[mBJ] BaS3 [P-421m], -3% biaxial strain in the (110) plane: computed band gap = 2.1 eV; vs measured: BaS3 (P-421m): optical gap 2.6 eV (give or take 0.1, at room temperature, from a Tauc plot of transmittance, on a polycrystalline film)
[DFT-PBEsol] GaAl2As3 [P3m1]: computed band gap = 1.1 eV
[DFT-PBEsol] 2H-Si0.5Ge0.5, +1.2% biaxial strain in the (0001) plane: computed band gap = 0.2 eV; vs measured: Si0.5Ge0.5 (alloy, amorphous): optical gap 1.45 eV (film, hydrogenated a-Si,Ge:H, about 50 at.% Ge, glow discharge, Tauc plot)
[GW (G0W0@PBE)] In2GaN3 [I4/mmm]: computed band gap = 0.8 eV
[GW (G0W0@PBE)] 2H-SnS2 [P-3m1], -1.6% biaxial strain in the (0001) plane: computed band gap = 2.1 eV; vs measured: unstrained SnS2 (2H polytype, hexagonal layered, P-3m1): band gap 2.25 eV (single crystal, 300 K, FTIR optical absorption)
[HSE06@PBE] CdAs2O6 [P-31m], +2.25% uniaxial strain along [0001], other dimensions held: computed band gap = 3.8 eV
[DFT-PBE] NaCl-type NaH: computed band gap = 3.7 eV
[DFT-HSE06] rhombohedral Al4C3 [R-3m], +1.5% uniaxial strain along [0001]: computed band gap = 2.1 eV; vs measured: unstrained Al4C3 (R-3m): band gap 3.0 eV (approximate value)